First-principles data

Task: estimate the PBE+D3(BJ) result for WMo<sub>3</sub>S<sub>8</sub> (Pmm2) (under biaxial strain of -1% in the (010) plane).
Answer: lattice constant a 3.118 Å, lattice constant b 12.13 Å, lattice constant c 5.401 Å, density 5.921 g/cm³, mean distance to the nearest neighbour 2.394 Å and shortest distance from Mo to its first shell of neighbours 2.392 Å

Task: estimate the PBEsol result for Al<sub>2</sub>NAs (P3m1) (at the lattice parameters of Ga<sub>2</sub>NAs).
Answer: mean distance to the nearest neighbour 2.073 Å and mean distance from the Al site to its first shell of neighbours 2.062 Å

Task: estimate the PET-OMat-S (machine-learned potential) result for B1 ScSb.
Answer: shear modulus (Hill average) 31.79 GPa, Young's modulus (Hill average) 81.80 GPa, elastic constant C11 144.9 GPa, elastic constant C12 23.28 GPa and elastic constant C44 19.95 GPa

Task: estimate the PBEsol result for In<sub>5</sub>Ga<sub>3</sub>Te<sub>8</sub> (C2) (remark: doubtful: the gap is so narrow that the bands may be crossed or inverted).
Answer: calculated smallest direct gap 0.360 eV

Q: What does optB88-vdW give for Si<sub>2</sub>CGe (P3m1)?
A: The density of states within about 0.4 eV of the Fermi level is 0.201 states/eV per atom.

In experiments on unstrained NbP (I41md), the highest zone-centre phonon is 391 cm⁻¹ (single crystal, Raman at room temperature).
Q: What does WC give for NbP (I4<sub>1</sub>md) (-1% strain applied along the [110] axis) (remark: without LO-TO splitting)?
A: The top optical phonon is 393 cm⁻¹.

Task: estimate the PBE result for BaCaRu<sub>2</sub>O<sub>6</sub> (P4/mmm) (at the lattice parameters of BaPbRu<sub>2</sub>O<sub>6</sub>).
Answer: net moment 0.35 μB per atom

Task: estimate the PET-OMat-S (machine-learned potential) result for Hg<sub>2</sub>PCl (R3m).
Answer: volume 30.0 Å³ per atom

Task: estimate the r2SCAN result for GaInAs<sub>2</sub> (C2/m).
Answer: volume 20.9 Å³ per atom

Q: What does MACE-MPA-0 (machine-learned potential) give for Cu<sub>3</sub>Co<sub>3</sub>Ni<sub>4</sub> (P4mm)?
A: The lowest optical phonon at the zone centre (negative if imaginary) is 62.39 cm⁻¹.

Task: estimate the PBEsol result for a two-dimensional (2D) nanosheet of GaTe (in-plane uniaxial ε = +1%, ⊥ shortest lattice translation).
Answer: electron affinity 3.86 eV

Q: What does LDA give for rhombohedral GeTe (under biaxial strain of -2% in the (0001) plane)?
A: The energy relative to the unstrained cell is 7.302 meV/atom and the mean in-plane stress, positive in tension is -2.284 GPa.

Q: What does PBE give for SnSi<sub>4</sub>Ge<sub>5</sub> (I-4m2) (remark: doubtful: the gap is so narrow that the bands may be inverted)?
A: The hole mass (harmonic mean over directions) is 0.091 m_e.

Q: What does LDA give for W<sub>4</sub>MoC<sub>5</sub> (Cm) (-3% strain applied along the [010] axis)?
A: The density of states within about 0.2 eV of the Fermi level is 0.161 states/eV per atom.

Q: What does PBE+D3(BJ) give for InGaNAs (R3m) (+3% strain applied along the [11-20] axis)?
A: The calculated band gap is 0.00 eV.

Q: What does PBE give for NiCu3 (Pmmm)?
A: The mean Fermi velocity is 4.935 10⁵ m/s.

Q: What does r2SCAN+D3(BJ) give for AlTaS<sub>2</sub>Se<sub>2</sub> (Pm) (remark: doubtful: the gap is so narrow that the bands may be crossed or inverted)?
A: The calculated band gap is 0.02 eV.

Q: What does PBE give for MnTiAsSb (P3m1)?
A: The net moment is 0.84 μB per atom.

Task: estimate the PET-OMAD-S (machine-learned potential) result for Al<sub>2</sub>NP (R3m).
Answer: elastic constant C44 51.76 GPa, Poisson's ratio (Hill average) 0.284, Vickers hardness (empirical estimate) 8.726 GPa, longitudinal speed of sound in a polycrystal 8.348 km/s, transverse speed of sound in a polycrystal 4.585 km/s and elastic Debye temperature 617.8 K

Q: What does LDA give for K<sub>3</sub>BiCl<sub>6</sub> (Fm-3m)?
A: The hole mass (harmonic mean over directions) is 1.454 m_e.

Q: What does TPSS give for Mg<sub>2</sub>HfTiO<sub>6</sub> (Fm-3m)?
A: The mean electron mass is 0.28 electron masses.

Q: What does LAK give for InAl<sub>2</sub>P<sub>3</sub> (P3m1) (-1% strain applied along the [1-100] axis)?
A: The calculated band gap is 1.92 eV.

Task: estimate the PBE result for Al2SeS (Pmn21) (-1.6% uniaxial strain along [100]).
Answer: lattice constant a 3.685 Å, lattice constant b 9.349 Å, lattice constant c 5.838 Å, density 2.724 g/cm³, mean distance to the nearest neighbour 2.373 Å and shortest distance from Se to its first shell of neighbours 2.441 Å

Experimentally, H2O (ice, P63/mmc) has an optical gap of 7.4 eV (ultraviolet absorption edge).
Task: estimate the HSE06@PBE result for H<sub>2</sub>O (P4<sub>2</sub>nm).
Answer: calculated band gap 7.66 eV

Q: What does GFN1-xTB (tight binding) give for SiGe (R-3m)?
A: The bulk modulus is 78 GPa.

Q: What does PBE give for LaSc2AlN4 (P2/m)?
A: The volume is 12.9 Å³ per atom.

Task: estimate the r2SCAN result for a two-dimensional (2D) nanosheet of Ga<sub>2</sub>SeS (remark: doubtful).
Answer: ionization potential 6.17 eV

Task: estimate the SevenNet-l3i5 (machine-learned potential) result for CrNbO<sub>4</sub> (I-4m2) (under biaxial strain of -0.5% in the (110) plane).
Answer: energy relative to the unstrained cell 0.336 meV/atom and mean in-plane stress, positive in tension -0.838 GPa

Experimentally, ScAs (Fm-3m) has a band gap of 0 eV (metallic, no gap).
Task: estimate the r2SCAN+rVV10 result for rocksalt ScAs (Fm-3m).
Answer: calculated band gap 0.00 eV

As measured, ZrO2 (Pca21) has a = 5.26, b = 5.068, c = 5.077 Å (diffraction, on the paper's own axes). As measured, unstrained ZrO2 (monoclinic, P21/c) has a density of 5.65 g/cm³.
Q: What does r2SCAN give for ZrO2 (Pca21) (-1% biaxial strain in the (001) plane)?
A: The lattice constant a is 5.232 Å, the lattice constant b is 5.025 Å, the lattice constant c is 5.134 Å, the density is 6.064 g/cm³, the mean distance to the nearest neighbour is 2.063 Å and the shortest distance from O to its first shell of neighbours is 2.032 Å.

Q: What does SevenNet-l3i5 (machine-learned potential) give for HfTi<sub>3</sub>Si<sub>4</sub> (Pmmm) (under biaxial strain of +1.5% in the (010) plane)?
A: The energy relative to the unstrained cell is 2.584 meV/atom and the mean in-plane stress, positive in tension is 1.625 GPa.

Q: What does PET-OMAD-S (machine-learned potential) give for CdZnTe<sub>2</sub> (P3m1)?
A: The bulk modulus is 43 GPa.